Computed values

[DFT-PBE] ordered GeS0.5Se0.5, neutral S antisite on the Ge site (next to 1 S and 2 Se) in a sheet, 32-site supercell, all Δμ = 0 relative to the elemental phases (remark: doubtful: it includes the strain energy of another functional's geometry): formation energy = 1.64 eV
[DFT-PBE] trigonal Al2NP (P3m1): volume = 15.3 Å³ per atom
[DFT-PBEsol] cubic C (Fd-3m), (111) slab, H-capped slab of thickness 8.2 Å: surface energy relative to the bulk and H2 molecules = -0.920 J/m²
[rev-vdW-DF2] orthorhombic NbTiP2 (Imm2), (100) slab, thickness t = 8.3 Å (remark: doubtful: it includes the strain energy of another functional's geometry): surface energy = 2.67 J/m²
[DFT-PBEsol] Heusler LiPd2Ge (Fm-3m), neutral Li-on-Pd antisite, 32-atom cell, from the pure elements: formation energy = 0.15 eV
[DFT (LDA)] HfWO4 (P4/mmm), La substituting for Hf, 1 in 4 (remark: doubtful: it includes the strain energy of another functional's geometry): substitution energy = 0.06 eV
[hybrid DFT (HSE06)] orthorhombic ordered Hf0.75Zr0.25O2 (Pmm2): calculated widest gap near the Fermi level = 6.139 eV, calculated gap between filled and empty levels = 6.139 eV
[DFT-PBEsol] trigonal Hg4Cd2S3Te3 (P3m1): formation energy = -0.25 eV per atom
[MACE-MPA-0 (machine-learned potential)] rhombohedral BiNbLi2O6 (R-3): lowest optical phonon at the zone centre (negative if imaginary) = 118.7 cm⁻¹
[hybrid DFT (HSE06)] half-Heusler CdLiAs (F-43m), (110) slab, thickness t = 4.5 Å: ionization energy = 4.70 eV
[DFT-PBEsol] tetragonal LuB2C2 (P4/mbm): volume = 9.5 Å³ per atom; vs measured: volume 9.76 Å³/atom (diffraction)
[PBE+D3(BJ)] rhombohedral CdSiAs2 (R3m), (11-20) slab, thickness t = 8.2 Å: calculated band gap = 0.34 eV; vs measured: bulk CdSiAs2 (chalcopyrite, I-42d): band gap 1.55 eV